CsRbLi2Se2 (P4mm)
functional: evGW0@PBEsol
calculated Eg^dir: 3.978 eV

Zn5SSe4 (No. 119)
functional: HSE03
calculated Eg^dir: 2.359 eV
experiment: ZnS0.2Se0.8 (P63mc): band gap = 2.84 eV (nanostructure, UV-vis absorption edge)

GaBr2I (No. 12), pressure: 4 GPa
functional: rVV10
calculated Eg^dir: 2.029 eV

AgAlO2 (P63/mmc), +1.12% shear strain between [11-20] and [0001]
functional: HSE06
calculated Eg^dir: 4.145 eV

BeZn3Se3Te (No. 160)
functional: HSE06
calculated Eg^dir: 1.758 eV

InAl2NAs2 (No. 119), biaxially strained by +1% in the (001) plane
functional: MS2
remark: doubtful: the gap is so narrow that the bands may be crossed or inverted
calculated Eg^dir: 0.022 eV

chalcostibite copper antimony disulphide, biaxially strained by -0.8% in the (001) plane
functional: HSE06
calculated Eg^dir: 1.783 eV
ΔE vs. the undeformed cell: 0.816 meV per atom
mean biaxial stress (tension positive): -0.796 GPa
experiment: unstrained CuSbS2 (Pnma): smallest direct gap = 1.6 eV (300 K, optical absorption)

AgCu2SbTe4 (No. 121)
functional: HSE06
remark: doubtful
calculated Eg^dir: 0.366 eV

Cd2Sn4Se5Te (No. 156), in the unit cell of Pb2Sn4Se5Te
functional: r2SCAN
calculated Eg^dir: 0.660 eV

Pb4CdS3Se2 (I4mm)
functional: HSE06
calculated Eg^dir: 1.076 eV

CsK2AsO4 (No. 121), pressure: 5 GPa
functional: AM05
calculated Eg^dir: 4.142 eV

Zn5S4Te (R3m)
functional: HSE06
calculated Eg^dir: 1.187 eV